Computed values

GGA-PBEsol run on tetragonal ZrHfPb2O6 [P4/mmm, no. 123] (remark: doubtful) finished: electron effective mass m* = 0.26 mₑ
GGA-PBEsol run on Ba2ZrSnO6 [P4/mmm], -1% uniaxial strain along [110] finished: lattice parameter a = 5.832 Å, unit-cell parameter c = 4.179 Å, volumetric mass density = 6.783 g/cm^3, average nearest-neighbor distance ⟨dNN⟩ = 2.232 Å, minimum first-shell coordination distance d_min of Zr = 2.059 Å, distance from zirconium to the furthest atom in its first coordination sphere = 2.090 Å
PBE+U run on monoclinic MnMgO2 [Cm, no. 8] (remark: not the ground state) finished: magnetic moment per atom = 1.25 μB/atom
LDA+U run on orthorhombic V2NbTaO10 [Amm2, no. 38], under biaxial strain of +1% in the (001) plane finished: calculated VBM–CBM gap = 1.63 eV
GGA-PBE run on hexagonal InPd2 [P63/mmc, no. 194] finished: formation energy per atom = -0.46 eV/atom [measured: InPd2 (Pnma): formation enthalpy -181.2 kJ/mol (powder, 320 K, liquid-tin solution calorimetry)]
GGA-PBEsol run on SiP, 2D sheet, lattice parameters set to GeP values finished: VBM depth below vacuum = 5.74 eV
rSCAN run on trigonal ZnHgS2 [P3m1, no. 156], +1.6% strain along [0001], no Poisson relaxation finished: calculated minimum direct energy gap = 0.717 eV
PBE+D3(BJ) run on hexagonal Ga2TeSe [P-6m2, no. 187], -1.6% axial strain in the [11-20] direction finished: electron effective mass m* = 0.07 mₑ